DFT results

| compound | symmetry | case | method | remark | mean atomic volume [Å^3/atom] | experiment |
|---|---|---|---|---|---|---|
| Al₄Zr₃C₆ | R3̄m | - | SevenNet-l3i5 (machine-learned potential) | - | 12.3 | Al4Zr3C6 (R3m): volume = 11.97 Å³/atom (diffraction) |
| Nb₆Cr | C2/m | +2% (010) biaxial strain | GFN1-xTB (tight binding) | - | 17.8 | - |
| Ba₂Al₃FeO₈ | P3 | - | OFR2 | - | 15.0 | - |
| Au₂Pt₇ | P3̄1m | - | rMS-RPBEl | - | 15.4 | - |
| C₂Br₃N | P2₁/c | pressurized to 1.5 GPa | PET-OMat-S+D3(BJ) (machine-learned potential) | - | 22.6 | - |
| LaMgPS | R3̄m | - | PBEsol | - | 23.8 | - |
| Ga₃AlTeSe₃ | P3m1 | - | HSE06+D3 | - | 26.6 | - |
| CoCuAuNi₂ | P4mm | +1.6% (001) biaxial strain | EAM (force field) | - | 12.6 | - |
| tetragonal HfO₂ | - | - | PET-OMat-S+D3(BJ) (machine-learned potential) | - | 11.0 | HfO2 (P21/c): volume = 11.53 Å³/atom (diffraction) |
| Ga₅AlN₆ | Pmm2 | - | PBEsol | - | 11.2 | - |
| ZnHg₃Se₂Te₂ | Cmm2 | - | PBEsol | - | 30.0 | - |
| Sc₂TaNbO₈ | Pnc2 | pressurized to 16 GPa | r²SCAN | - | 10.8 | - |
| Cd₂SeTe | P4̄m2 | - | r²SCAN | - | 32.0 | - |
| Zr₃TiNb₂Ge₄ | Amm2 | - | r2SCAN+rVV10 | - | 17.8 | - |
| α-NiMoO₄ | C2/m | +2.4% (100) biaxial strain | r2SCAN+rVV10 | - | 12.3 | - |
| GeF4 | C2/c | - | rVV10 | doubtful: two programs disagree under rVV10 | 14.3 | GeF4 (I-43m): volume = 16.50 Å³/atom (diffraction) |
| Si₃N | Cmmm | pressurized to 4.5 GPa | optPBE-vdW | - | 23.0 | - |
| WOCl4 | I4 | - | rev-vdW-DF2 | - | 23.1 | volume = 23.94 Å³/atom (diffraction) |
| Ba₃Sr₃Pb₂SiGe₃ | C2 | - | GAM | - | 36.4 | - |
| stannite Cu₂ZnGeSe₄ | I4̄2m | - | r²SCAN | - | 21.8 | volume = 21.73 Å³/atom (diffraction) |
| Sn2GeZnSe4 | Pm | - | rVV10 | - | 27.4 | - |
| HfPd₃Te₂Se₆ | P1 | - | PBEsol | - | 21.6 | - |
| zeta phase FeZn₁₃ | - | +2.4% (001) biaxial strain | PET-OMat-S (machine-learned potential) | - | 15.1 | unstrained FeZn13 (C2/m): volume = 14.66 Å³/atom (293 K, diffraction) |
| V₄Pd | Fmmm | pressurized to 4 GPa | HSE06 | - | 13.2 | - |
| Ag₂InBi₃ | Amm2 | +1.5% (001) biaxial strain | PET-OMat-S (machine-learned potential) | doubtful: it relaxed to a cell whose proportions differ from the given one's by over 8% | 27.8 | - |
| BaPdSn₂ | C2/c | - | r²SCAN | - | 28.1 | - |
| Hf₂Zr₂C₂SeS | P6̄m2 | P6̄m2 ordering, 37% unlike pairs | r²SCAN | - | 15.7 | - |
| α-CF4 | C2/c | at 1.5 GPa | HSE06+D3 | doubtful: two programs disagree under rVV10 | 11.7 | CF4 (C2/c) at ambient pressure: volume = 13.32 Å³/atom (diffraction) |
| CdGaPTe | R3m | - | PBEsol | - | 26.3 | - |
| HfZrTa₄Mo₂C₆ | Pm | -1.5% (010) biaxial strain | PBEsol | - | 12.0 | - |
| Y4PtGa3 | Imm2 | at 1 GPa | PBEsol | - | 22.4 | - |
| CdSbSe₂I | C2/m | - | HSE06 | - | 29.7 | - |